First-principles data

Cs2CoSe2 (Ibam)
functional: r2SCAN+rVV10
remark: without LO-TO splitting
top optical phonon: 233 cm⁻¹

tetragonal BeZnGe$_2$As$_4$ (I$\bar{4}$2m, tetragonal)
functional: r²SCAN
remark: without LO-TO splitting
top optical phonon: 521 cm⁻¹

GdNi(SO4)(OH)3 (Pnma)
functional: r2SCAN+U
remark: without LO-TO splitting
top optical phonon: 3635 cm⁻¹

monoclinic Cs$_2$LuF$_5$ (C2/m, monoclinic)
functional: r²SCAN
remark: without LO-TO splitting
top optical phonon: 513 cm⁻¹

monoclinic Sr$_2$MnHfO$_6$ (C2/m, monoclinic)
functional: r2SCAN+U
remark: without LO-TO splitting
top optical phonon: 823 cm⁻¹

cubic La$_3$YO$_6$ (Ia$\bar{3}$, cubic)
functional: r²SCAN
remark: without LO-TO splitting
top optical phonon: 531 cm⁻¹

RbKS (Pnma)
functional: r2SCAN+rVV10
remark: without LO-TO splitting
top optical phonon: 205 cm⁻¹

CaF2 (Pnma)
functional: r²SCAN
remark: without LO-TO splitting
top optical phonon: 426 cm⁻¹
lab value: CaF2 (fluorite, Fm-3m): highest zone-centre phonon 323 cm⁻¹ (single crystal, 300 K, Raman spectroscopy)

trigonal MgCdSeS (P3m1, trigonal)
functional: r2SCAN+rVV10
remark: without LO-TO splitting
top optical phonon: 339 cm⁻¹

monoclinic lead(II) metavanadate (C2/m, monoclinic)
functional: r2SCAN+rVV10
remark: without LO-TO splitting
top optical phonon: 1009 cm⁻¹

chalcopyrite BeGeP$_2$
functional: r²SCAN
remark: without LO-TO splitting
top optical phonon: 601 cm⁻¹

orthorhombic Ga$_2$TiO$_5$ (Cmcm, orthorhombic)
functional: r²SCAN
remark: without LO-TO splitting
top optical phonon: 841 cm⁻¹